Au2PbP2 (space group Cmcm), -1.5% biaxial strain in the (001) plane; DFT-PBEsol; density of states within about 0.2 eV of the Fermi level: 0.332 states/eV per atom; energy relative to the unstrained cell: 5.440 meV/atom; mean in-plane stress, positive in tension: -2.869 GPa
LaAuCoGe2 (space group I-4m2); DFT-r2SCAN; density of states within about 0.2 eV of the Fermi level: 0.298 states/eV per atom; spin polarisation near the Fermi level: -2.11 %; largest spin moment on one atom: 1.699 μB
rock-salt NbC (space group Fm-3m); DFT-PBEsol; density of states within about 0.2 eV of the Fermi level: 0.360 states/eV per atom; mean Fermi velocity: 8.181 10⁵ m/s; shear modulus (Hill average): 220.8 GPa; Young's modulus (Hill average): 539.0 GPa; elastic constant C11: 721.3 GPa; elastic constant C12: 122.0 GPa; vs measured: shear modulus 198 GPa (room-temperature experiment of Brown et al. 1966), Young's modulus 580 GPa, C11 620 GPa (rock salt, single crystal), C12 200 GPa (rock salt, single crystal)
CoAgCu2 (space group C2/m), +1% equibiaxial strain in (001); DFT-PBEsol; density of states within about 0.2 eV of the Fermi level: 0.939 states/eV per atom; mean Fermi velocity: 2.783 10⁵ m/s; spin polarisation near the Fermi level: -63.83 %; largest spin moment on one atom: 1.588 μB